DFT results

Compound & Space group & System & experiment & Theory & Remark & Result \\
\hline
Nb4Mn4Ni4Tl3Ga & P-43m & - & - & MACE-MPA-0 (machine-learned potential) & not the ground state; without LO-TO splitting & highest optical phonon frequency at Γ 203 cm⁻¹ \\
TiMn2Te6 & C2/m & +4.5% shear strain between [010] and [001] & - & TM & - & net spin moment 0.6 μB per atom \\
Fe2B & I4/mcm & - & ordered moment = 1.9 μB (tetragonal CuAl2-type, for Fe) & MVS & - & average DOS within approximately ±0.2 eV of the Fermi level 0.464 states/eV per atom; electron spin polarization in an energy window around E_F -57.14 %; maximum spin magnetic moment on a single atom 2.440 μB \\
HfSi3C4 & Amm2 & Imm2 order with 42% unlike pairs & - & hybrid DFT (HSE06) & - & median optical excitation energy 6.921 eV; energy difference ΔE with respect to the Amm2 ordered configuration -0.005 meV per atom \\
C28H20N2O4 & C2/c & at 1.5 GPa & C28H20N2O4 (C2/c): a = 23.385, b = 5.364, c = 17.487 Å (single crystal, 123 K, single-crystal X-ray diffraction, on the paper's own axes) & r2SCAN+D3(BJ) & doubtful: two programs disagree under rVV10 & b 5.180 angstrom; ΔV/V_0 -7.252 % \\
C5H3I2N & Fmm2 & - & - & r2SCAN+D4 & - & m_h* (harmonic average over directions) 1.145 mₑ \\
BaAl2TiO6 & I-42m & - & - & DFT (r2SCAN) & - & calculated VBM–CBM gap 1.8 eV \\
InGa2Al3As6 & R3 & - & - & PBEsol+D3 & - & calculated VBM–CBM gap 0.7 eV \\
Nb2Mo2CN3 & P3m1 & at 4.5 GPa & - & DFT (LDA) & - & average DOS within approximately ±0.2 eV of the Fermi level 0.413 states/eV per atom \\
Ba2RuPbS6 & P4/mmm & - & - & DFT (r2SCAN) & - & average DOS within approximately ±0.2 eV of the Fermi level 0.405 states/eV per atom; electron spin polarization in an energy window around E_F -50.22 %; maximum spin magnetic moment on a single atom 2.013 μB \\
TiMo4Cu & F-43m & - & - & MACE-MPA-0 (machine-learned potential) & without LO-TO splitting & highest optical phonon frequency at Γ 179 cm⁻¹ \\
Ta4CoCu3Al4 & Amm2 & - & - & EAM (force field) & - & lowest Γ-point phonon frequency excluding acoustic modes (imaginary reported as negative) -60.09 cm⁻¹ \\
double perovskite Ba2CdWO6 & - & - & - & MACE-MPA-0 (machine-learned potential) & - & modulus of rigidity (Hill average) 48.86 GPa; VRH Young's modulus 127.7 GPa; elastic stiffness coefficient c11 178.0 GPa; elastic stiffness coefficient c12 76.04 GPa; elastic stiffness coefficient c44 47.48 GPa; polycrystalline Poisson's ratio ν (Hill average) 0.307 \\
AgCu2AsSe4 & I-42m & - & - & r2SCAN+D4 & - & E_form -0.2 eV/atom \\
ordered Sn0.5Si0.375Ge0.125 & P3m1 & (0001) in-plane biaxial strain of -0.75% & - & BEEF-vdW & - & calculated VBM–CBM gap 0.2 eV \\
ZrFe2Sb & P63/mmc & - & - & hybrid DFT (HSE06) & not the ground state & average DOS within approximately ±0.2 eV of the Fermi level 0.384 states/eV per atom; electron spin polarization in an energy window around E_F -53.24 %; maximum spin magnetic moment on a single atom 2.996 μB \\